Within DFT-LDA, GaInAl2S6 (space group R3) is found to have a formation energy of -0.9 eV per atom. Ti2Hf3N5 (space group R-3m) (uniaxial strain ε = -1% along [0001]) was studied in DFT (PBEsol), where its volume equals 11 Å³ per atom. Si2GeSn (space group R3m) (uniaxial strain ε = -1% along [11-20]) was studied in DFT (PBE), where its density of states within about 0.2 eV of the Fermi level equals 0.065 states/eV per atom, its energy relative to the unstrained cell equals 0.824 meV/atom and its uniaxial stress, positive in tension equals -0.973 GPa. Within DFT (PBEsol), TiNb2Hf2C5 (space group I4mm) (under 6 GPa) is found to have a lattice constant a of 3.156 Å, a lattice constant c of 22.19 Å, a density of 9.775 g/cm³, a mean distance to the nearest neighbour of 2.184 Å, a shortest distance from Nb to its first shell of neighbours of 2.118 Å and a longest distance from Nb to its first shell of neighbours of 2.277 Å. Within r2SCAN meta-GGA, Ga4HfGeSi2O14 (space group Cm) is found to have a density of 5.333 g/cm³, a mean distance to the nearest neighbour of 1.743 Å, a lattice constant a of 10.27 Å, a lattice constant b of 7.924 Å, a lattice constant c of 6.501 Å and a β of the conventional cell of 107.6 °. Ni3Cu3Sn2 (space group Pm) (at 5 GPa) was studied in DFT (PBEsol), where its theoretical band gap equals 0.0 eV. Within r2SCAN meta-GGA, TiV4C3 (space group P63/mmc) (at 5 GPa) is found to have a volume of 10 Å³ per atom. Within revPBE, Fe2Ta (space group Fd-3m) is found to have a theoretical band gap of 0.0 eV. Measurements on Fe2Ta (P63/mmc) find a band gap of 0 eV (metallic, no gap). Within PET-OMAD-S (machine-learned potential), NbTiN2 (space group P-6m2) is found to have a shear modulus (Hill average) of 170.9 GPa, a Young's modulus (Hill average) of 424.9 GPa, an elastic constant C11 of 504.6 GPa, an elastic constant C12 of 135.2 GPa, an elastic constant C13 of 141.3 GPa and an elastic constant C33 of 649.9 GPa. trigonal Te (space group P3121) was studied in DFT (PBEsol), where its lowest optical phonon at the zone centre (negative if imaginary) equals 78.08 cm⁻¹. Within r2SCAN+rVV10, Sn2C3 (space group R3m) is found to have a density of states within about 0.2 eV of the Fermi level of 0.155 states/eV per atom. Al3PAs2 (space group P3m1) ([11-20], [0001] shear strain component = +1.5%) was studied in DFT-LDA, where its hole mass (harmonic mean over directions) equals 0.278 m_e, its energy relative to the unstrained cell equals 0.572 meV/atom and its shear stress equals 0.570 GPa. TiZrHfTe6 (space group R3) was studied in PBE+D3(BJ), where its density equals 7.293 g/cm³, its mean distance to the nearest neighbour equals 2.806 Å, its lattice constant a equals 6.625 Å, its lattice constant c equals 19.47 Å and its mean distance from the Te site to its 3 nearest neighbours equals 2.838 Å. Al6NbTi (space group C2/m) (+2% (100) biaxial strain) was studied in DFT-LDA, where its lattice constant a equals 9.304 Å, its lattice constant b equals 3.862 Å, its lattice constant c equals 7.731 Å, its density equals 3.981 g/cm³, its mean distance to the nearest neighbour equals 2.728 Å and its shortest distance from Ti to its first shell of neighbours equals 2.720 Å. bct Sn (space group I4/mmm) was studied in DFT (PBE), where its volume equals 28 Å³ per atom. In experiments on it, the volume is 29.51 Å³/atom (diffraction). AlSrLiF6 (space group P312) was studied in DFT (PBEsol), where its density equals 3.422 g/cm³, its mean distance to the nearest neighbour equals 1.908 Å, its lattice constant a equals 5.075 Å, its lattice constant c equals 5.125 Å and its mean distance from the Sr site to its 6 nearest neighbours equals 2.422 Å. In the lab, AlSrLiF6 (trigonal, P-31c) shows a density of 3.45 g/cm³ (300 K). Within DFT-LDA, MgBe (space group P-6m2) (under 8 GPa) is found to have a density of states within about 0.2 eV of the Fermi level of 0.214 states/eV per atom. Within MACE-MPA-0 (machine-learned potential), Zn5CdS5Te (space group P3m1) is found to have a volume of 22 Å³ per atom. Within GFN1-xTB (tight binding), InAuAl2P4 (space group Pmm2) is found to have a shear modulus (Hill average) of 17.11 GPa and a Young's modulus (Hill average) of 47.67 GPa. Within DFT (PBEsol), ZrOs (space group Pm-3m) (remark: without LO-TO splitting) is found to have a highest zone-center phonon of 186 cm⁻¹. crocoite (CrPbO4) was studied in PBE+U, where its formation energy equals -1.7 eV per atom. Experiment gives it a formation enthalpy of -910 kJ/mol (298 K). ScYO3 (space group C2/m) was studied in DFT (PBE), where its theoretical band gap equals 3.8 eV. In the lab, ScYO3 (phase not stated) shows a band gap of 5.8 eV (film, co-sputtered on Ge). NbTi3C4 (space group R-3m) was studied in MACE-MPA-0 (machine-learned potential), where its elastic constant C44 equals 220.1 GPa, its Poisson's ratio (Hill average) equals 0.216, its longitudinal speed of sound in a polycrystal equals 9.816 km/s, its transverse speed of sound in a polycrystal equals 5.910 km/s and its elastic Debye temperature equals 889.2 K. cubic PbRbBr3 (space group Pm-3m) was studied in DFT-LDA, where its formation energy equals -1.5 eV per atom. Sn4AuPdSb4 (space group C222) was studied in DFT (PBEsol), where its volume equals 25 Å³ per atom. AuAgBrI (space group P3m1) was studied in PBE+D3 (remark: doubtful: the gap is so narrow that the bands may be inverted), where its electron effective mass equals 0.15 electron masses. rock-salt SrTe (space group Fm-3m) was studied in GW (G₀W₀@PBE), where its theoretical smallest direct gap equals 3.490 eV. As measured, it has a smallest direct gap of 3.6 eV (optical spectroscopy). Fe2CdF8 (space group I422) was studied in PBE+U, where its magnetic moment equals 0.0 μB per atom. Within MACE-MPA-0 (machine-learned potential), CoPtFe6 (space group P4/mmm) is found to have a volume of 12 Å³ per atom. GaIn3Se4 (space group P3m1) (uniaxial strain ε = +2.4% along [1-100]) was studied in PBE+D3(BJ), where its lattice constant a equals 4.028 Å, its lattice constant c equals 16.50 Å, its density equals 5.309 g/cm³, its mean distance to the nearest neighbour equals 2.619 Å, its shortest distance from In to its first shell of neighbours equals 2.629 Å and its longest distance from In to its first shell of neighbours equals 2.791 Å. V3Ba2KO9 (space group P-3m1) was studied in PBE+U, where its formation energy equals -2.6 eV per atom. Within DFT-LDA, Ba2CsPBr2 (space group P-6m2) is found to have an elastic constant C33 of 50.69 GPa, an elastic constant C44 of 16.08 GPa, a Poisson's ratio (Hill average) of 0.300, a longitudinal speed of sound in a polycrystal of 3.165 km/s, a transverse speed of sound in a polycrystal of 1.690 km/s and an elastic Debye temperature of 169.2 K.